PW91 run on periclase (magnesia) finished: theoretical maximum gap around the Fermi energy = 4.831 eV, theoretical energy of the lowest unoccupied state relative to the highest occupied state = 4.831 eV; vs measured: band gap 7.8 eV (direct)
PBE0 run on ScGaAlN3 (scandium gallium aluminum nitride) (space group P3m1, #156) finished: theoretical maximum gap around the Fermi energy = 4.445 eV, theoretical energy of the lowest unoccupied state relative to the highest occupied state = 4.445 eV
PBEsol0 run on GeCu2O4 (space group Fddd), Sb substituting for Cu, 1 in 8 (remark: doubtful: the moment doesn't fit the electron count, so bands are partly filled on this k-mesh) finished: theoretical maximum gap around the Fermi energy = 1.312 eV, theoretical energy of the lowest unoccupied state relative to the highest occupied state = 0.000 eV, total spin moment per cell = 0.500 μB, largest atomic spin magnetic moment = 0.737 μB
HSE06@PBE run on WSeTe (space group P63mc, #186) finished: theoretical maximum gap around the Fermi energy = 1.181 eV, theoretical energy of the lowest unoccupied state relative to the highest occupied state = 1.181 eV
rSCAN run on GeSi11 (space group Pmm2, #25), P dopant on a Si site (P(Si)) (site 2 of 7), 1 in 22 finished: theoretical maximum gap around the Fermi energy = 0.541 eV, theoretical energy of the lowest unoccupied state relative to the highest occupied state = 0.000 eV
DFT-PBEsol run on chalcopyrite magnesium silicon nitride, neutral vacant Si site (Va(Si)), 32-atom cell finished: theoretical maximum gap around the Fermi energy = 2.268 eV, theoretical energy of the lowest unoccupied state relative to the highest occupied state = 0.228 eV; vs measured: undoped MgSiN2 (wurtzite-type superstructure, orthorhombic, Pna21): band gap 5.6 eV (powder, X-ray absorption and emission spectroscopy)
DFT-r2SCAN run on SnGe3Se2Te2 (space group P1) finished: theoretical maximum gap around the Fermi energy = 0.316 eV, theoretical energy of the lowest unoccupied state relative to the highest occupied state = 0.316 eV
DFT-r2SCAN run on sodium trivanadate (space group P21/m, #11), neutral vacant O site (Va(O)) (site 1 of 8), 48-atom cell finished: theoretical maximum gap around the Fermi energy = 1.165 eV, theoretical energy of the lowest unoccupied state relative to the highest occupied state = 0.000 eV